Computed values

Task: estimate the v2-sregTM result for ordered VW0.5Mo0.5 (Fm-3m) (6 GPa).
Answer: DOS within ~0.2 eV of E_F 0.738 states/eV per atom and Fermi-surface average of v_F 6.095 10⁵ m/s

Q: What does r²SCAN give for Ga4P3N (P63mc)?
A: The volume is 17.7 Å³/atom.

Q: What does LDA give for Cs2LiInCl6 (cesium lithium indium chloride) (P-3m1) (+0.75% axial strain in the [1-100] direction)?
A: The computed E_g is 3.42 eV.

Q: What does PBEsol give for Ti2AgCu intermetallic (P4mm) (remark: without LO-TO splitting)?
A: The maximum zone-center phonon frequency (no LO-TO splitting) is 304 cm-1.

Task: estimate the WC result for ordered Ba0.5Ca0.5Y2 (P4/mmm) (remark: without LO-TO splitting).
Answer: maximum zone-center phonon frequency (no LO-TO splitting) 171 cm-1

Task: estimate the r²SCAN result for Hf2N2O (I4/mmm) (remark: doubtful: two programs disagree under PBEsol).
Answer: κ_l,avg (300 K) 27.11 W/(m·K), κ_L,c(300 K) 18.50 W/(m·K), average κ_L at room temperature (isotopically pure) 27.24 W/(m·K) and optical birefringence (extraordinary minus ordinary) -0.372

Q: What does HLE16 give for Mg6Se5S (P-62m)?
A: The computed E_g is 3.09 eV.

Q: What does BEEF-vdW give for MoRh3Al2 intermetallic (P4/mmm)?
A: The DOS within ~0.2 eV of E_F is 0.433 states/eV per atom, the VRH shear modulus G is 120.5 GPa, the E_VRH is 303.8 GPa, the C11 is 386.1 GPa, the C12 is 97.12 GPa and the C13 is 154.6 GPa.

Task: estimate the r²SCAN result for SnSi4Ge2C (Pm) (under biaxial strain of +2% in the (001) plane).
Answer: softest optical mode frequency at q = 0 (negative if unstable) 66.28 cm-1

In the lab, GaSe (P63/mmc) shows a volume of 24.24 Å³/atom (diffraction).
Q: What does LDA give for GaSe (gallium(II) selenide) (C2/m)?
A: The volume is 23.6 Å³/atom.

Q: What does LDA give for ZrCo2P2 (zirconium cobalt phosphide) (I4/mmm)?
A: The magnetic moment per atom is 0.21 μB per atom.

Task: estimate the PBEsol result for Ni2CuSn intermetallic (I-4m2).
Answer: formation energy -0.12 eV per atom

Task: estimate the LDA+U result for Ti2N2O (Cmc21).
Answer: electron band mass 0.90 m_e

Q: What does r2SCAN+rVV10 give for NbNi5 (F-43m)?
A: The volume is 11.6 Å³/atom.

Q: What does HSE06 give for ZrMoSi6 (zirconium molybdenum silicide) (P4/mmm)?
A: The volume is 14.6 Å³/atom.

Task: estimate the AM05 result for Ca2Pt3Zn intermetallic (R-3m).
Answer: volume 18.0 Å³/atom

Q: What does optB88-vdW give for Nb3SeTe8 (C2/m)?
A: The DOS within ~0.4 eV of E_F is 0.750 states/eV per atom.

Q: What does LDA give for Ti4AuAsN2 (P-6m2)?
A: The volume is 12.5 Å³/atom.

Measurements on PbSe (phase not stated) at ambient pressure find a band gap of 0.27 eV (bulk).
Q: What does r2SCAN+rVV10 give for PbSe (I4/mmm) (at 2 GPa)?
A: The computed E_g is 0.46 eV.

Task: estimate the PBEsol result for VMo intermetallic (Fd-3m).
Answer: softest optical mode frequency at q = 0 (negative if unstable) 237.7 cm-1, electron-phonon mass enhancement parameter λ 0.290 and conduction-electron mean free path at room temperature 10.96 nm

Q: What does rev-vdW-DF2 give for Ca2AuIn intermetallic (P4/mmm) (remark: doubtful)?
A: The Fermi-surface average of v_F is 5.287 10⁵ m/s.

Q: What does optB86b-vdW give for MgTi2Rh (P4mm) (at 6 GPa)?
A: The volume is 15.6 Å³/atom.

Q: What does r²SCAN give for Ba2Pd3P (barium palladium phosphide) (Pmm2)?
A: The cell length a is 4.319 angstrom, the b is 4.624 angstrom, the c-axis lattice parameter is 7.607 angstrom, the crystallographic density D_x is 6.830 g/cm³ and the mean distance to the closest neighbouring atom is 2.732 angstrom.

Q: What does PBEsol give for CsKRb2Mg4P4 (I4mm)?
A: The elastic-constant Debye temperature T_D is 281.3 K.